First-principles data

r2SCAN run on Ti3Fe4Ge4 (Immm, no. 71) finished: density = 6.90 g/cm³, cohesive energy = 4.71 eV/atom, states at Fermi level = 0.53 per eV per atom
r²SCAN+U+rVV10 run on Tl4Mg2FeCl11 (Amm2, no. 38) finished: net magnetic moment = 0.00 μB per atom
HSE06 run on KCuSe (P4/nmm) finished: volume = 23.3 Å³ per atom [experiment: KCuSe (P63/mmc): volume 24.06 Å³/atom (diffraction)]
PBE run on ZrW8Al (R-3m, no. 166), ISPIN = 1 finished: density = 16.03 g/cm³, cohesive energy = 7.65 eV/atom, states at Fermi level = 0.71 per eV per atom
r²SCAN+rVV10 run on TcCl4 (Cmce) finished: volume = 22.9 Å³ per atom [experiment: TcCl4 (Pbca): volume 24.69 Å³/atom (diffraction)]
PBE run on GdHO (Pnma, no. 62) finished: formation energy = -2.21 eV per atom
PBE run on LiH2F3 (P3121, no. 152) finished: volume = 11.3 Å³ per atom
r²SCAN+U run on Co4Sb2O7 (R3m) finished: computed band gap = 2.26 eV
PBE run on DyRh2Si2 (I4/mmm, no. 139) finished: density = 8.58 g/cm³, energy above competing phases = -90 meV/atom, states at Fermi level = 0.47 per eV per atom
PBE run on K3Sc5O9 (P-3m1, no. 164) finished: density = 3.25 g/cm³, energy above competing phases = 66 meV/atom, cohesive energy = 5.93 eV/atom
r2SCAN run on Na4HgCd2Zn (P-4m2) finished: formation energy = -0.09 eV per atom
r2SCAN run on Pt5GaP (P4/mmm, no. 123) finished: net magnetic moment = 0.00 μB per atom
PBE run on Fe5Co3 (Im-3m) finished: largest atomic moment = 2.74 μB, magnetisation = 2.33 T, size of the spin polarisation at Fermi level = 11 %, lead of parallel spins over the best other order = 172 meV per magnetic atom
r²SCAN+U run on δ-UO3 finished: shear modulus = 67 GPa, Young's modulus = 176 GPa
r2SCAN run on SrAu2Al2 (P4/nmm, no. 129) finished: density = 8.38 g/cm³, cohesive energy = 3.86 eV/atom, states at Fermi level = 0.45 per eV per atom
r2SCAN run on IOF3 (Cm, no. 8) finished: formation energy = -1.25 eV per atom
PBEsol against the same mixture run on Au4BrCl3 (Pmm2, no. 25), compare: mixture finished: energy in PBEsol above the mixture of its competing phases = 4 meV per atom
HSE06 run on LiHCl2 (P63/mmc, no. 194) finished: computed least direct gap = 6.97 eV
r2SCAN run on W2CoNiSi2 (P21/m, no. 11) finished: formation energy = -0.39 eV per atom
r²SCAN+rVV10 run on AgBI4 (Aea2, no. 41) finished: volume = 35.6 Å³ per atom
r2SCAN run on SrIn2S4 (Fddd, no. 70) finished: density = 4.02 g/cm³, energy above competing phases = -41 meV/atom, cohesive energy = 3.92 eV/atom
r²SCAN0 run on elpasolite Cs2NaScF6 finished: net magnetic moment = 0.00 μB per atom
r2SCAN run on tetragonal Mn3Ge (I4/mmm) finished: largest atomic moment = 3.60 μB, magnetisation = 0.27 T, size of the spin polarisation at Fermi level = 57 %, lead of parallel spins over the best other order = -153 meV per magnetic atom [experiment: ordered moment 1.7 μB (D0_22, for Mn, 298 K, composition Mn3.4Ge, site II, alternative solution), saturation magnetisation 0.09 T (D0_22, 298 K)]
r²SCAN+rVV10 run on Sr2Ni5O12 (C2/m) finished: net magnetic moment = 0.00 μB per atom